Calculated properties

According to SevenNet-l3i5 (machine-learned potential), Lu2SSe2 in Imm2 has a cell volume per atom of 26.9 Å³ per atom.
At the DFT (r2SCAN) level, W in Fd-3m (+1.5% biaxial strain in the (001) plane) shows a cell volume per atom of 16.7 Å³ per atom. Experimentally, unstrained W (Im-3m) has a volume of 15.85 Å³/atom (diffraction).
At the EAM (force field) level, Ta7Co6 in R-3m shows a cell volume per atom of 14.6 Å³ per atom.
According to DFT (r2SCAN), SnSeTe in I2_12_12_1 has a cell volume per atom of 36.7 Å³ per atom.
According to DFT (r2SCAN), body-centered cubic Ag (at 10 GPa) has a cell volume per atom of 16.1 Å³ per atom. Experimentally, Ag (Fm-3m) at ambient pressure has a volume of 16.87 Å³/atom (diffraction).
At the SevenNet-l3i5 (machine-learned potential) level, Li2GeO3 in Cc shows a cell volume per atom of 11.1 Å³ per atom. Experiment gives Li2GeO3 (Cmc21) a volume of 10.66 Å³/atom (diffraction).
According to DFT (r2SCAN), FeNaCs2I6 in P-3m1 has a cell volume per atom of 43.4 Å³ per atom.
At the hybrid DFT (HSE06) level, GaAlS3 in Pmm2 shows a cell volume per atom of 22.2 Å³ per atom.
According to hybrid DFT (HSE06), CrNbMo2W2C6 in Cm (-2.4% biaxial strain in the (001) plane) has a cell volume per atom of 9.8 Å³ per atom.
According to hybrid DFT (HSE06), GaAgPdPt in P4mm has a cell volume per atom of 15.4 Å³ per atom.
At the DFT (r2SCAN) level, ScK3H2F4 in C2/m shows a cell volume per atom of 17.7 Å³ per atom.
According to DFT (LDA), TaSiC2 in Pmm2 has a cell volume per atom of 11.2 Å³ per atom.